WMoSe2Te2 (P-6m2), +1% biaxial strain in the (0001) plane, other dimensions held by LDA -> electron effective mass 0.47 m_e
AuGaSe2 (P3m1) by PBE -> volume 26.7 Å³/atom
HfS3, sheet, +0.8% biaxial strain in its plane by r2SCAN -> mean distance to the nearest neighbour 2.326 Å, height between the outermost atoms 5.821 Å, shortest distance from Hf to its first shell of neighbours 2.582 Å, longest distance from Hf to its first shell of neighbours 2.738 Å
BP (Fmm2, orthorhombic) by MACE-MPA-0 (machine-learned potential) (remark: doubtful: it includes the strain energy of another functional's geometry) -> formation energy 0.00 eV/atom [experimental value: BP (phase not stated): formation enthalpy -27.6 kcal/mol, or -0.598 eV/atom (298 K, crystalline, fluorine bomb calorimetry)]
MgZn5O6 (magnesium zinc oxide) (P31m, trigonal), under biaxial strain of +1% in the (10-10) plane by PBE -> volume 12.4 Å³/atom
Pt-Ag-Cu compound Pt2AgCu (Fm-3m, cubic) by r2SCAN -> density of states within about 0.2 eV of the Fermi level 0.908 states/eV per atom, mean Fermi velocity 3.146 10⁵ m/s
LaLuF6 (lanthanum lutetium fluoride) (P2/m, monoclinic), lattice parameters set to YLuF6 values by PBE -> calculated smallest direct gap 6.871 eV
Hf2Sn2SeS7 (P1), +1.5% biaxial strain in the (001) plane, other dimensions held by PBEsol -> mean distance to the nearest neighbour 2.564 Å, shortest distance from S to its first shell of neighbours 2.516 Å, longest distance from S to its first shell of neighbours 2.903 Å
YScInN3 (P3m1) by LDA -> electron effective mass 0.47 m_e
Sn4GeSi7 (Cm, monoclinic), under uniaxial strain of +1% in the [010] direction by r2SCAN -> longest distance from Si to its first shell of neighbours 2.621 Å, mean transverse strain -0.224 %
H4NiO2BrCl (Cm, monoclinic) by MS2 (remark: doubtful) -> electron effective mass 2.00 m_e
daubréelite (FeCr2S4), (001) biaxial strain, ε_∥ = -1.5%, ε_⊥ = 0 by PBE (remark: not the ground state) -> magnetic moment 1.35 μB/atom [experimental value: unstrained FeCr2S4 (spinel, Fd-3m): saturation moment per atom 0.214 μB]
SiO2 (Fddd) by PBE+D3 -> volume 13.8 Å³/atom [experimental value: SiO2 (P3221): volume 12.55 Å³/atom (diffraction)]
SrMnNiF7 (strontium manganese nickel fluoride) (C2, monoclinic) by PBE+U -> magnetic moment 0.20 μB/atom
Rb-Au compound RbAu5 (P6/mmm, hexagonal) by PBE -> volume 22.7 Å³/atom [experimental value: volume 21.29 Å³/atom (diffraction)]
Ti4Si3Ge (P2/m) by MACE-MPA-0 (machine-learned potential) (remark: doubtful) -> lowest optical phonon at the zone centre (negative if imaginary) -83.54 cm⁻¹
HfGe3O8 (Immm, orthorhombic) by SevenNet-l3i5 (machine-learned potential) -> volume 10.5 Å³/atom
ordered Pd3Li3ZnSn0.5Ge0.5 (Fmm2, orthorhombic) by LDA -> density of states within about 0.4 eV of the Fermi level 0.393 states/eV per atom
ordered Cs0.5Na0.5F (R-3m, rhombohedral) by PBEsol -> electron effective mass 0.44 m_e
TiSnSi2O8 (P3), P3 order with 88% unlike pairs by MACE-MPA-0 (machine-learned potential) -> energy relative to the P3 order with 25% unlike pairs -18.05 meV/atom
VSe2 (vanadium selenide), 2D sheet, lattice parameters set to SnSe2 values by PBE -> magnetic moment 0.33 μB/atom
TiSn2S6 (titanium tin sulfide), 2D sheet by HSE03 -> calculated smallest direct gap 1.648 eV
ordered Hf0.25Zr0.75S2 (I-42m, tetragonal), at 1 gigapascals by PBE -> hole mass (harmonic mean over directions) 0.453 m_e
ordered NiGe0.5Si0.5 (Pmc21, orthorhombic), [001], [010] shear strain component = +0.75% by LDA -> calculated band gap 0.00 eV